Calculated properties

ZrGeO4 [P2_1/m], pressurized to 6 GPa / HSE06@PBE / computed Eg^dir: 5.638 eV
2H-CuInO2 [P63/mmc], +3.6% shear strain between [11-20] and [0001] / DFT (PBE) / nearest-neighbor distance averaged over all atoms: 1.937 angstrom / min. In–1NN distance: 2.209 angstrom / longest center-to-vertex distance in the In coordination polyhedron: 2.218 angstrom
MgPbAs2 [P3m1] / DFT-LDA / formation energy: -0.12 eV/atom
CrBr3, freestanding sheet / DFT (PBE) / ionization energy: 6.30 eV
GaAl2P3 [Cc] / DFT (PBE) / min. Ga–1NN distance: 2.387 angstrom / longest center-to-vertex distance in the Ga coordination polyhedron: 2.390 angstrom
hexagonal delafossite ScCuO2, biaxially strained by -1.2% in the (10-10) plane / PET-OMat-S+D3(BJ) (machine-learned potential) / mean atomic volume: 12.6 Å³/atom [experiment: unstrained ScCuO2 (P63/mmc): volume = 12.78 Å³/atom (200 K, diffraction)]
Fe4Co3Ni [Im-3m], -2% uniaxial strain along [111] / PET-OMat-S (machine-learned potential) / mean atomic volume: 11.3 Å³/atom
PdTe2 [P-3m1], at 4 GPa / DFT (PBEsol) / computed bandgap energy: 0.00 eV [experiment: PdTe2 (P-3m1) at ambient pressure: band gap = 0 eV (a metal, no gap)]
Si2GeO6 [C2] / DFT-LDA / CBM effective mass: 0.53 m_e
InGa3PAs3 [Pm] / AM05 / mean atomic volume: 24.0 Å³/atom
W4Se5Te3 [Cm] / DFT (PBEsol) (remark: doubtful) / hole conductivity effective mass (directional harmonic mean): 0.974 m_e
Ni4AgCuSb2 [Pm] / DFT (PBE) / mean atomic volume: 14.7 Å³/atom
L10 CoPt [P4/mmm] / SevenNet-0 (machine-learned potential) / lowest zone-centre optic mode frequency (negative when imaginary): 118.2 cm^-1
2H-SnS2 [P-3m1], +2.4% biaxial strain in the (0001) plane, other dimensions held / GW (G0W0 from PBE) / computed Eg^dir: 2.064 eV [experiment: unstrained SnS2 (CdI2 type (C6), P-3m1): smallest direct gap = 2.88 eV (direct transition, optical absorption)]
L12 Pd3Au, biaxially strained by +2% in the (110) plane / RPBE (remark: doubtful) / mean carrier speed at the Fermi energy: 2.497 10⁵ m/s
cristobalite-type BPO4 [I-4] / DFT (PBEsol) (remark: without LO-TO splitting) / ω_max(Γ): 1099 cm^-1
TaNbW2S8 [P-6m2] / GFN1-xTB (tight binding) / c33: 89.94 GPa / c44: 4.67 GPa / Voigt-Reuss-Hill Poisson ratio ν_VRH: 0.322
Co2Ag2In3Al3 [Pm], biaxially strained by -3% in the (001) plane / DFT (PBEsol) (remark: doubtful) / density of states N(E) averaged over approximately EF ± 0.2 eV: 0.338 states/eV per atom / ΔE vs. the undeformed cell: 15.04 meV per atom
Sc2HfGeO7 [Cmc2_1] / DFT (PBE) / computed bandgap energy: 1.78 eV
BaSrBi6 [P4/mmm] / DFT (PBEsol) (remark: without LO-TO splitting) / ω_max(Γ): 118 cm^-1
cubic Ba2BiTaO6 / PET-MAD-S 1.6+D3(BJ) (machine-learned potential) / lowest zone-centre optic mode frequency (negative when imaginary): -143.3 cm^-1
Cu4SnBi10 [R3m], in the unit cell of Cu4SnSb10 / DFT (PBE) / density of states N(E) averaged over approximately EF ± 0.4 eV: 0.551 states/eV per atom
CrTiCN [Cm], biaxially strained by +1% in the (001) plane / DFT (PBEsol) / mean atomic volume: 9.1 Å³/atom
KLaTi2O6 [Amm2], in the unit cell of KLaZr2O6 / DFT (PBEsol) / nearest-neighbor distance averaged over all atoms: 2.042 angstrom / mean distance between the titanium site and the 6 closest atoms: 2.081 angstrom
Cs2AgBiCl6 double perovskite, biaxially strained by -3.6% in the (111) plane / r2SCAN meta-GGA / a: 10.71 angstrom / density: 4.322 g/cc / nearest-neighbor distance averaged over all atoms: 2.869 angstrom / min. Cl–1NN distance: 2.662 angstrom / longest center-to-vertex distance in the Cl coordination polyhedron: 2.692 angstrom / out-of-plane strain ε⊥ for the (111) orientation: 4.260 % [experiment: unstrained Cs2AgBiCl6 (double perovskite, Fm-3m): a = 10.777 Å]
TiCu [P3m1] / DFT (PBE) / product of resistivity and electron mean free path along the c direction: 11.57 10⁻¹⁶ Ω m²
MoZrN2 [Pnnm] / DFT (PBE) / density: 8.001 g/cc / nearest-neighbor distance averaged over all atoms: 2.240 angstrom / a: 5.110 angstrom / unit cell dimension b: 5.797 angstrom / cell parameter along the c axis: 3.016 angstrom / mean distance between the zirconium site and the 6 closest atoms: 2.255 angstrom
rutile TiO2 [P42/mnm] / HSEsol / computed bandgap energy: 3.28 eV [experiment: band gap = 3.0 eV (rutile)]
TiS2 [P-3m1] / GFN1-xTB (tight binding) (remark: doubtful: it relaxed to a cell whose proportions differ from the given one's by over 8%) / density of states N(E) averaged over approximately EF ± 0.2 eV: 0.356 states/eV per atom / mean carrier speed at the Fermi energy: 1.002 10⁵ m/s
GaN, freestanding sheet / HSE06@PBE / computed Eg^dir: 3.726 eV
RuTiSn [P63/mmc] / PET-OMat-S (machine-learned potential) / formation energy: -0.32 eV/atom
VTaC2 [R-3m], biaxially strained by +1% in the (0001) plane / DFT (PBE) / mean atomic volume: 10.3 Å³/atom